Computed values

PBEsol predicts that RbCl (R-3m) has a shear modulus (Hill average) of 11.68 GPa, a Young's modulus (Hill average) of 29.41 GPa, an elastic constant C11 of 35.01 GPa, an elastic constant C12 of 11.35 GPa, an elastic constant C13 of 14.60 GPa and an elastic constant C33 of 31.73 GPa. As measured, RbCl (NaCl structure, Fm-3m) has a Young's modulus of 19.73 GPa (polycrystal, 298 K, Voigt-Reuss-Hill average of single-crystal constants, from single-crystal elastic constants). As measured, RbCl (rock salt, Fm-3m) has a shear modulus of 7.69 GPa (300 K, Hill average of single-crystal elastic constants, resonance). PET-OMat-S (machine-learned potential) gives YAuGa (P63/mmc) a shear modulus (Hill average) of 41.24 GPa, a Young's modulus (Hill average) of 106.2 GPa, a Poisson's ratio (Hill average) of 0.288, a longitudinal speed of sound in a polycrystal of 3.855 km/s, a transverse speed of sound in a polycrystal of 2.103 km/s and an elastic Debye temperature of 252.7 K. PET-OMAD-S (machine-learned potential) gives ZrVN2 (R-3m) a shear modulus (Hill average) of 130.9 GPa, a Young's modulus (Hill average) of 338.2 GPa, an elastic constant C11 of 427.5 GPa, an elastic constant C12 of 176.6 GPa, an elastic constant C13 of 208.9 GPa and an elastic constant C33 of 391.0 GPa. PBEsol gives BeZnS2 (P-4m2) a shear modulus (Hill average) of 46.63 GPa, a Young's modulus (Hill average) of 118.8 GPa, a highest zone-centre vibration of the computed cell of 565.7 cm⁻¹, an energy of mixing from ZnS and BeS in the F-43m structure of 29.45 meV/atom, a Poisson's ratio (Hill average) of 0.274 and a longitudinal speed of sound in a polycrystal of 6.573 km/s. PET-OMAD-S (machine-learned potential) predicts that Ti2FeRe (P4/mmm) has a shear modulus (Hill average) of 79.35 GPa, a Young's modulus (Hill average) of 210.4 GPa, a highest zone-centre vibration of the computed cell of 330.1 cm⁻¹, an energy of mixing from TiRe and TiFe in the Pm-3m structure of 50.74 meV/atom, a Poisson's ratio (Hill average) of 0.326 and a longitudinal speed of sound in a polycrystal of 5.468 km/s. PBEsol gives Na2O (Fm-3m) a shear modulus (Hill average) of 32.09 GPa, a Young's modulus (Hill average) of 78.89 GPa, an elastic constant C11 of 107.8 GPa, an elastic constant C12 of 18.92 GPa and an elastic constant C44 of 25.76 GPa. PBEsol gives wurtzite AlN (P63mc) (at 2 GPa) a shear modulus (Hill average) of 120.4 GPa, a Young's modulus (Hill average) of 303.1 GPa, an elastic constant C11 of 388.8 GPa, an elastic constant C12 of 144.1 GPa and an elastic constant C13 of 114.3 GPa. Experimentally, AlN (P63mc) at ambient pressure has a shear modulus of 130 GPa. Experimentally, AlN (hexagonal, P63mc) at ambient pressure has a Young's modulus of 330 GPa. Experimentally, AlN (wurtzite, P63mc) at ambient pressure has a C11 of 411 GPa (single crystal, Brillouin scattering), a C12 of 140 GPa (300 K) and a C13 of 99 GPa (298 K). PBEsol gives low cristobalite (SiO2) (at 6 GPa) a shear modulus (Hill average) of 40.51 GPa, a Young's modulus (Hill average) of 93.25 GPa, an elastic constant C11 of 95.03 GPa, an elastic constant C12 of 25.50 GPa and an elastic constant C13 of 23.75 GPa. Experimentally, SiO2 (P41212) at ambient pressure has a shear modulus of 39.1 GPa (single crystal, Brillouin scattering). Experimentally, SiO2 (P43212) at ambient pressure has a C11 of 59.4 GPa (Brillouin scattering), a C12 of 3.8 GPa (Brillouin scattering) and a C13 of -4.4 GPa (Brillouin scattering). Experimentally, SiO2 (low cristobalite, P41212) at ambient pressure has a Young's modulus of 65 GPa (296 K). rev-vdW-DF2 gives BN (P-6m2) a shear modulus (Hill average) of 95.01 GPa, a Young's modulus (Hill average) of 231.9 GPa, an energy relative to the zinc blende structure of 2.55 meV/atom and a Poisson's ratio (Hill average) of 0.221. Experimentally, BN (cubic, F-43m) has a shear modulus of 405 GPa (polycrystal, 298 K) and a Poisson's ratio of 0.15. Experimentally, BN (α, P63/mmc) has a Young's modulus of 33.73 GPa (ceramic, 298 K, hot-pressed, perpendicular to pressing direction). SCAN gives B2 ScAg (remark: doubtful) a shear modulus (Hill average) of 43.60 GPa, a Young's modulus (Hill average) of 114.1 GPa, a Poisson's ratio (Hill average) of 0.309, a longitudinal speed of sound in a polycrystal of 4.934 km/s, a transverse speed of sound in a polycrystal of 2.596 km/s and an elastic Debye temperature of 320.5 K. PET-MAD-S 1.6 (machine-learned potential) predicts that InCu2Sb (P-6m2) has a shear modulus (Hill average) of 26.02 GPa, a Young's modulus (Hill average) of 70.66 GPa, an elastic constant C11 of 112.8 GPa, an elastic constant C12 of 85.38 GPa, an elastic constant C13 of 52.85 GPa and an elastic constant C33 of 138.5 GPa. Stillinger-Weber (force field) gives Cd2HgSSe2 (I-4m2) a shear modulus (Hill average) of 29.19 GPa, a Young's modulus (Hill average) of 74.47 GPa, an elastic constant C11 of 97.02 GPa, an elastic constant C12 of 28.97 GPa, an elastic constant C13 of 39.72 GPa and an elastic constant C33 of 86.97 GPa. PET-OMAD-S (machine-learned potential) gives Pt (Fm-3m) (at 5 GPa) a shear modulus (Hill average) of 46.44 GPa, a Young's modulus (Hill average) of 132.3 GPa, an elastic constant C11 of 328.9 GPa, an elastic constant C12 of 273.6 GPa, an elastic constant C44 of 65.71 GPa and a Poisson's ratio (Hill average) of 0.424. In experiments on Pt (Fm-3m) at ambient pressure, the shear modulus is 61 GPa (polycrystal, 291 K, pure, cast), the Young's modulus is 172 GPa (in tension), the C12 is 250 GPa (single crystal), the C44 is 73.4 GPa (single crystal, 300 K, inelastic X-ray scattering) and the Poisson's ratio is 0.39 (298 K). In experiments on Pt (cubic, Fm-3m) at ambient pressure, the C11 is 347 GPa (single crystal, 298 K). PBEsol predicts that rock-salt SrS (at 4 GPa) has a shear modulus (Hill average) of 39.06 GPa, a Young's modulus (Hill average) of 98.82 GPa, an elastic constant C11 of 165.5 GPa, an elastic constant C12 of 22.33 GPa and an elastic constant C44 of 25.41 GPa. PET-OMAD-S (machine-learned potential) predicts that Cu (Fm-3m) has a shear modulus (Hill average) of 51.65 GPa, a Young's modulus (Hill average) of 139.2 GPa, an elastic constant C11 of 185.3 GPa, an elastic constant C12 of 135.5 GPa, an elastic constant C44 of 83.77 GPa and a highest zone-centre vibration of the computed cell of 250.6 cm⁻¹. In experiments on it, the shear modulus is 44.1 GPa (polycrystal, 298 K, annealed), the Young's modulus is 117 GPa (bulk material), the C11 is 170 GPa (fcc, single crystal, listed beside 0 K calculations), the C12 is 121.4 GPa (single crystal, 300 K) and the C44 is 75.3 GPa (cubic, single crystal, 298 K, adiabatic). PBEsol predicts that CdS (P63mc) has a shear modulus (Hill average) of 17.61 GPa, a Young's modulus (Hill average) of 48.26 GPa, an elastic constant C11 of 87.11 GPa, an elastic constant C12 of 53.18 GPa and an elastic constant C13 of 44.87 GPa. Experiment gives CdS (hexagonal, P63mc) a shear modulus of 15 GPa (293 K, polycrystal average from single-crystal data) and a Young's modulus of 42 GPa (polycrystal, 293 K). MACE-MPA-0 (machine-learned potential) gives TiCu (P4/mmm) (on the lattice of TiGa) a shear modulus (Hill average) of 24.59 GPa, a Young's modulus (Hill average) of 66.77 GPa, an elastic constant C11 of 88.47 GPa, an elastic constant C12 of 73.59 GPa, an elastic constant C13 of 67.92 GPa and an elastic constant C33 of 109.6 GPa. Experiment gives unstrained TiCu (amorphous) a Young's modulus of 96.7 GPa (293 K). EAM (force field) predicts that TiW2 (P-3m1) has a shear modulus (Hill average) of 98.90 GPa, a Young's modulus (Hill average) of 254.3 GPa, an elastic constant C11 of 350.2 GPa, an elastic constant C12 of 128.5 GPa, an elastic constant C13 of 112.4 GPa and an elastic constant C33 of 370.3 GPa. PBEsol predicts that MgGeN2 (P3m1) (+1.5% biaxial strain in the (0001) plane) has a shear modulus (Hill average) of 68.81 GPa, a Young's modulus (Hill average) of 174.2 GPa, an elastic constant C11 of 224.8 GPa, an elastic constant C12 of 83.62 GPa, an elastic constant C13 of 62.19 GPa and an elastic constant C33 of 252.2 GPa. RPBE predicts that LaBr3 (P63/m) (on the lattice of LaCl3) has a shear modulus (Hill average) of 19.07 GPa, a Young's modulus (Hill average) of 50.96 GPa, an elastic constant C11 of 65.08 GPa, an elastic constant C12 of 35.92 GPa and an elastic constant C13 of 49.65 GPa. PET-OMAD-S (machine-learned potential) predicts that B3N2P (I-4m2) has a shear modulus (Hill average) of 233.6 GPa, a Young's modulus (Hill average) of 539.3 GPa, an elastic constant C11 of 517.4 GPa, an elastic constant C12 of 74.07 GPa, an elastic constant C13 of 147.9 GPa and an elastic constant C33 of 583.3 GPa. PET-OMAD-S (machine-learned potential) gives scheelite-type BaWO4 (I41/a) a shear modulus (Hill average) of 24.49 GPa, a Young's modulus (Hill average) of 64.72 GPa, an elastic constant C11 of 93.95 GPa, an elastic constant C12 of 56.58 GPa, an elastic constant C13 of 41.57 GPa and an elastic constant C33 of 81.07 GPa. PET-OMat-S (machine-learned potential) gives MoSiC2 (P63mc) a shear modulus (Hill average) of 74.60 GPa, a Young's modulus (Hill average) of 198.9 GPa, an elastic constant C11 of 299.7 GPa, an elastic constant C12 of 162.9 GPa, an elastic constant C13 of 114.0 GPa and an elastic constant C33 of 415.1 GPa. PBEsol gives F2Pb (Fm-3m) a shear modulus (Hill average) of 24.12 GPa, a Young's modulus (Hill average) of 65.56 GPa, an elastic constant C11 of 113.2 GPa, an elastic constant C12 of 59.44 GPa and an elastic constant C44 of 22.45 GPa. Experiment gives it a shear modulus of 22.43 GPa (fluorite, 298 K, Hill average of single-crystal elastic constants, resonance), a Young's modulus of 60.6 GPa (β), a C11 of 88.8 GPa (cubic, single crystal, 300 K), a C12 of 46 GPa (cubic) and a C44 of 24.52 GPa (cubic, single crystal). PET-OMAD-S (machine-learned potential) predicts that HfOS (P213) has a shear modulus (Hill average) of 57.22 GPa, a Young's modulus (Hill average) of 151.4 GPa, an elastic constant C11 of 213.3 GPa, an elastic constant C12 of 106.8 GPa, an elastic constant C44 of 60.03 GPa and a Poisson's ratio (Hill average) of 0.323. PBE predicts that ordered LiBr0.25Cl0.75 (Pm-3m) has a shear modulus (Hill average) of 18.96 GPa, a Young's modulus (Hill average) of 46.95 GPa, a highest zone-centre vibration of the computed cell of 271.6 cm⁻¹, an energy of mixing from LiCl and LiBr in the Fm-3m structure of 11.76 meV/atom, a Poisson's ratio (Hill average) of 0.238 and a longitudinal speed of sound in a polycrystal of 4.741 km/s. PBEsol predicts that ordered Hg0.5Zn0.5Se0.5Te0.5 (Pmm2) has a shear modulus (Hill average) of 18.27 GPa, a Young's modulus (Hill average) of 48.94 GPa, a Poisson's ratio (Hill average) of 0.340, a longitudinal speed of sound in a polycrystal of 3.291 km/s, a transverse speed of sound in a polycrystal of 1.622 km/s and an elastic Debye temperature of 178.0 K. PBEsol predicts that CsO (P63/mmc) has a shear modulus (Hill average) of 4.45 GPa, a Young's modulus (Hill average) of 12.63 GPa, an elastic constant C11 of 46.45 GPa, an elastic constant C12 of 45.70 GPa and an elastic constant C13 of 14.09 GPa. PET-OMAD-S (machine-learned potential) gives BPSe4 (I-4) a shear modulus (Hill average) of 17.15 GPa, a Young's modulus (Hill average) of 42.81 GPa, an elastic constant C11 of 53.14 GPa, an elastic constant C12 of 1.96 GPa, an elastic constant C13 of 26.81 GPa and an elastic constant C33 of 44.58 GPa. PET-OMAD-S (machine-learned potential) predicts that TiAl2B6 (R-3m) has a shear modulus (Hill average) of 157.7 GPa, a Young's modulus (Hill average) of 381.5 GPa, a highest zone-centre vibration of the computed cell of 974.1 cm⁻¹, an energy of mixing from TiB2 and AlB2 in the P6/mmm structure of 18.43 meV/atom, a Poisson's ratio (Hill average) of 0.209 and a longitudinal speed of sound in a polycrystal of 10.85 km/s. PBEsol gives ordered K1.75Na0.25S (P-43m) a shear modulus (Hill average) of 9.45 GPa, a Young's modulus (Hill average) of 24.64 GPa, a highest zone-centre vibration of the computed cell of 195.9 cm⁻¹, an energy of mixing from Na2S and K2S in the Fm-3m structure of 17.55 meV/atom, a Poisson's ratio (Hill average) of 0.304 and a longitudinal speed of sound in a polycrystal of 4.257 km/s. PET-OMAD-S (machine-learned potential) predicts that Ga2AlAs3 (I-4m2) has a shear modulus (Hill average) of 36.69 GPa, a Young's modulus (Hill average) of 92.57 GPa, a Poisson's ratio (Hill average) of 0.262, a Vickers hardness (empirical estimate) of 5.541 GPa, a longitudinal speed of sound in a polycrystal of 4.891 km/s and a transverse speed of sound in a polycrystal of 2.780 km/s.